1. orthorhombic Rb6Au2Se(013) surface (Immm, no. 71): r2SCAN+rVV10 surface energy 0.19 J/m2
2. hexagonal Mn3N(11-21) surface (P6322, no. 182): r2SCAN+rVV10 surface energy 1.88 J/m2
3. orthorhombic Ca4NH5 (Immm, no. 71): HSE calculated band gap 2.44 eV
4. τ1-Fe3Al3Si2: PBEsol+DMFT at 600 K with a fixed double counting magnetic ions' share of the states at the poorer edge of the gap by DMFT, taken as 0 if there is no gap or a wide band sets it 0.00 %, mean lasting moment of the Fe atoms by DMFT 0.36 μB
5. tetragonal Ag2CdSiSe4 (I-42m, no. 121): r2SCAN+rVV10 bulk modulus 57 GPa
6. tetragonal Fe4Co (I4/m, no. 87): r²SCAN bulk modulus 187 GPa
7. TiB (Pnma): r²SCAN formation energy -0.89 eV/atom; vs experimental value: formation enthalpy -160.25 kJ/mol (single crystal, 298.15 K, reduced from 2340 K using estimated entropy and heat capacity; uncertainty 38 kJ/mol, Knudsen effusion mass spectrometry)
8. rhombohedral Sc5SbSe4 (R-3m, no. 166): r2SCAN+rVV10 net magnetic moment 0.00 μB/atom
9. triclinic BaAl2GeS6 (P1, no. 1): HSE net magnetic moment 0.00 μB/atom
10. Ge2V2O7 (C2/c), double counting: following, bands: r2scan, kelvin: 1200: r2SCAN+DMFT at 1200 K, paramagnetic paramagnet's gap by DMFT 1.65 eV, paramagnet's largest lasting local moment along one axis by DMFT 1.95 μB, largest instantaneous local moment along one axis by DMFT 2.14 μB
11. rock-salt BaO (Fm-3m), (100) surface: r2SCAN+rVV10 ionization energy 3.23 eV; vs experimental value: BaO (Fm-3m): ionisation energy 5 eV (photoemission threshold)
12. orthorhombic K2Te3 (Pnma, no. 62): r2SCAN+rVV10 calculated band gap 0.82 eV
13. rhombohedral Sr5Cr5O14 (R-3m, no. 166): r2SCAN+U (remark: not an altermagnet) spin polarisation of a current along its best direction 0.00 %, largest altermagnetic splitting 0.00 eV, mean altermagnetic splitting 0.000 eV
14. trigonal TmCoBr (P-3m1, no. 164): r2SCAN+rVV10 (remark: 4f levels left out) exfoliation energy 14.7 meV/Å², depth of a free layer's highest filled level below the vacuum's 4.34 eV, calculated excess of a free layer's band gap over the crystal's 0.00 eV, step in the vacuum level across a free layer 0.00 eV
15. cubic MnCu4Sn(110) surface (F-43m, no. 216): r²SCAN work function 4.29 eV
16. tetragonal Sr5Mn5O13 (P4/m, no. 83): r²SCAN volume 12.2 Å³/atom; vs experimental value: volume 12.29 Å³/atom (293 K, diffraction)